Computed values

According to mBEEF, LiCN₄H₂O [P1̄] has a computed band gap of 4.68 eV. According to HISS, the (11-20) surface of CdHg3Te4 [R3m] (9.2 Å film) (remark: doubtful: the cells may differ in a second way, such as a distortion that only some of them made, so their differences needn't come from the stated change) has a computed band gap of 1.72 eV. According to HSE, Ta₄IrRhNi₁₆ [P1̄] has a computed band gap of 0.00 eV. According to DFT-LDA, a (110) slab of Co₄Ga₃Ge [P4/mmm] (slab thickness = 6.0 Å) has a computed band gap of 0.00 eV. According to HSE, In2Ga6As2Bi5Sb [Fmm2] has a computed band gap of 0.00 eV. At the r²SCAN level, a (100) slab of Mg₂Sn₅ [P4/mbm] (slab thickness = 5.2 Å) shows a computed band gap of 0.00 eV. At the HSE level, Mg3Y2Co2 [Cmmm] shows a computed band gap of 0.00 eV. According to GGA-PBEsol, a (100) slab of CoCrAs₂ [Pmn2₁] (slab thickness = 3.5 Å) has a computed band gap of 0.00 eV. According to DFT-LDA, CuTiGe [I4/mmm] has a computed band gap of 0.00 eV. At the AM05 level, Mg₈Pt₄Pd₂ZnIn [P2/m] shows a computed band gap of 0.00 eV. At the GGA-PBEsol level, Ca₃Mg₂In₂ [Immm] shows a computed band gap of 0.00 eV. According to HSE, CaAg₃Ga₃ [P2₁/m] has a computed band gap of 0.00 eV. At the HSE12s level, a (100) slab of TiNbSi₄ [C2/m] (slab thickness = 13.6 Å) shows a computed band gap of 0.00 eV. At the GGA-PBEsol level, a (101̄0) slab of MoPd₂Au₂ [P3̄m1] (slab thickness = 7.2 Å) shows a computed band gap of 0.00 eV. At the HSE level, a (001) slab of MnAl₂Ge [Cmcm] (slab thickness = 15.7 Å) shows a computed band gap of 0.00 eV. At the sX-LDA level, Mg₂Pt₆B [Fm3̄m] shows a computed band gap of 0.00 eV. At the HSE level, a (010) slab of Ga₃AlSeTe₅ [Cm] (slab thickness = 8.3 Å) shows a computed band gap of 2.11 eV. According to HSE, a film with its surfaces parallel to the (101̄1) planes of V₇Co₆ (ca. 8 Å thick) has a computed band gap of 0.00 eV. At the HSE level, a (001) slab of MnBiSe₂Br [Pnma] (slab thickness = 12.7 Å) (remark: not the ground state) shows a computed band gap of 1.26 eV. According to HISS, Zr₃PtN [Cmcm] has a computed band gap of 0.00 eV. According to HISS, a (112̄0) slab of Li₂BaSrSb₂ [P3̄m1] (slab thickness = 9.7 Å) has a computed band gap of 1.69 eV. According to HSE, TiFe₂Al₅ [I4/mmm] has a computed band gap of 0.00 eV. At the r2SCAN+SOC level, a (001) slab of NbAu₂ [Cmcm] (slab thickness = 7.2 Å) shows a computed band gap of 0.00 eV. According to HSE, a (110) slab of Mg₅ZnO₆ [P4̄m2] (slab thickness = 11.9 Å) has a computed band gap of 3.43 eV. At the GGA-PBEsol level, the (11-20) surface of In3Te [R-3m] (6.2 Å film) shows a computed band gap of 0.00 eV. At the HISS level, a (112̄0) slab of EuAuAs [P6₃/mmc] (slab thickness = 4.4 Å) (remark: doubtful) shows a computed band gap of 1.05 eV. Measurements on bulk EuAuAs (P63/mmc) find a band gap of 0 eV (metallic, no gap). At the GGA-PBEsol level, Cu2ZnSnSe4 [C2] shows a computed band gap of 0.00 eV. Experimentally, Cu2ZnSnSe4 (tetragonal (kesterite or stannite), I-4) has a band gap of 0.95 eV (300 K, spectroscopic ellipsometry). At the sX-LDA level, a (001) slab of ZrF₄ (zirconium fluoride) [P2₁/c] (slab thickness = 15.3 Å) shows a computed band gap of 7.18 eV. At the DFT-LDA level, a (001) slab of ZrTiSb₂ [P2₁] (slab thickness = 11.0 Å) shows a computed band gap of 0.00 eV. According to HSE, Ca₄MgTe₄S [Immm] has a computed band gap of 2.48 eV. According to HSE12s, a (100) slab of Ga₂BN₃ [Imm2] (slab thickness = 7.4 Å) has a computed band gap of 3.06 eV. At the DFT-LDA level, Mg2ZnCdS3Se [Amm2] shows a computed band gap of 1.38 eV.